Computed values

As₂BaGa₂ (P2₁/c), +1.2% equibiaxial strain in (001) by PET-OMat-S (machine-learned potential) => volume 27.3 Å³/atom; vs experiment: unstrained As2BaGa2 (P21/c): volume 25.62 Å³/atom (200 K, diffraction)
BiCa₂O₆Ta (Pmm2) by HSE06@PBE => theoretical band gap 2.54 eV
Ni₂Pt (C2/m) by MACE-MPA-0 (machine-learned potential) => volume 12.7 Å³/atom
Co₃RuSi₈ (R3̄m) by PBEsol => density of states within about 0.4 eV of the Fermi level 0.353 states/eV per atom
Al₈S₃Se₃Te₂ (P3m1) by r2SCAN+rVV10 => energy of formation -0.77 eV/atom
Al₃Co₂Cu₃ (P6̄m2) by PBEsol (remark: doubtful: it includes the strain energy of another functional's geometry) => energy of formation -0.15 eV/atom
AgAlCu (P3m1), at a pressure of 6 GPa by r2SCAN => lattice constant a 2.770 Å, lattice constant c 6.367 Å, density 7.789 g/cm³, mean distance to the nearest neighbour 2.575 Å, shortest distance from Ag to its first shell of neighbours 2.703 Å, longest distance from Ag to its first shell of neighbours 2.770 Å
Zn2SSe (P3m1) by rSCAN => volume 21.0 Å³/atom